First-principles data

Experiment gives unstrained AlSb (F-43m) a density of 4.28 g/cm³. GGA-PBE predicts that wurtzite aluminum antimonide (+2% isotropic strain within the (101̄0) plane) has a cell parameter along the c axis of 7.378 Å, a density of 3.972 g cm⁻³, a mean NN distance of 2.703 Å, a distance from aluminum to the closest atom in its first coordination shell of 2.703 Å, a first-shell Al bond distance (max.) of 2.747 Å and an ε⊥ (normal to the (101̄0) plane) of -1.164 %.
GGA-PBEsol gives Mg₆P₃As in #166 (remark: doubtful) a cell parameter along the c axis of 10.28 Å.
GGA-PBE predicts that Pt₂CuIn in #123 (-2% uniaxial strain parallel to [100]) has a cell parameter along the c axis of 3.869 Å, a density of 14.94 g cm⁻³, a mean NN distance of 2.778 Å, a distance from platinum to the closest atom in its first coordination shell of 2.778 Å, a first-shell Pt bond distance (max.) of 2.858 Å and a strain averaged over the two transverse directions of 0.800 %.
GGA-PBEsol gives Co₃NiSi₄ in #146 (-2% isotropic strain within the (112̄0) plane) a cell parameter along the c axis of 7.496 Å, a density of 6.934 g cm⁻³, a mean NN distance of 2.287 Å, a distance from cobalt to the closest atom in its first coordination shell of 2.261 Å, a first-shell Co bond distance (max.) of 2.777 Å and an ε⊥ (normal to the (112̄0) plane) of 1.683 %.
r²SCAN predicts that CuAu-ordered Ga2SbAs in P-4m2 (+0.75% biaxial strain in the (100) plane) has a cell parameter along the c axis of 5.947 Å, a density of 5.364 g cm⁻³, a mean NN distance of 2.536 Å, a distance from arsenic to the closest atom in its first coordination shell of 2.504 Å, a first-shell As bond distance (max.) of 2.514 Å and an ε⊥ (normal to the (100) plane) of -0.370 %.
rev-vdW-DF2 predicts that InB₃N₂P₂ in #187 (remark: doubtful) has a cell parameter along the c axis of 13.41 Å.
GGA-PBE predicts that HfVN₂ in #123 (-2.4% uniaxial strain parallel to [100]) (remark: not the ground state) has a cell parameter along the c axis of 4.399 Å, a density of 10.24 g cm⁻³, a mean NN distance of 2.179 Å, a distance from vanadium to the closest atom in its first coordination shell of 2.179 Å, a first-shell V bond distance (max.) of 2.199 Å and a strain averaged over the two transverse directions of 0.620 %.
GGA-PBEsol gives GaTaCGe in #156 (under an applied pressure of 1.5 GPa) (remark: doubtful) a cell parameter along the c axis of 14.83 Å.
GGA-PBEsol gives RuFe2Pd in P4/mmm (-0.8% uniaxial strain along [100]) (remark: doubtful) a cell parameter along the c axis of 5.727 Å, a density of 10.25 g cm⁻³, a mean NN distance of 2.549 Å, a distance from palladium to the closest atom in its first coordination shell of 2.590 Å, a first-shell Pd bond distance (max.) of 3.024 Å and a strain averaged over the two transverse directions of 0.364 %.
When unstrained ZrCo3B2 (P6/mmm) is measured, a = 4.863, c = 3.043 Å (diffraction). GGA-PBEsol gives ZrCo₃B₂ in #191 (-1% uniaxial strain parallel to [112̄0]) a cell parameter along the c axis of 3.022 Å, a density of 8.023 g cm⁻³, a mean NN distance of 2.165 Å, a distance from boron to the closest atom in its first coordination shell of 2.045 Å, a first-shell B bond distance (max.) of 2.051 Å and a strain averaged over the two transverse directions of 0.315 %.
When unstrained Bi8Te9 (R-3m) is measured, a = 4.41, c = 103 Å. PBE+D3(BJ) gives Bi8Te9 in R-3m (+2.25% uniaxial strain along [11-20]) a cell parameter along the c axis of 101.2 Å, a density of 8.112 g cm⁻³, a mean NN distance of 3.099 Å, a distance from bismuth to the closest atom in its first coordination shell of 3.053 Å, a first-shell Bi bond distance (max.) of 3.260 Å and a strain averaged over the two transverse directions of -0.771 %.
GGA-PBEsol gives CaMnBi2 in I-4m2 (+3% uniaxial strain along [100]) a cell parameter along the c axis of 20.89 Å, a density of 8.086 g cm⁻³, a mean NN distance of 3.013 Å, a distance from bismuth to the closest atom in its first coordination shell of 2.769 Å, a first-shell Bi bond distance (max.) of 3.431 Å and a strain averaged over the two transverse directions of -0.971 %.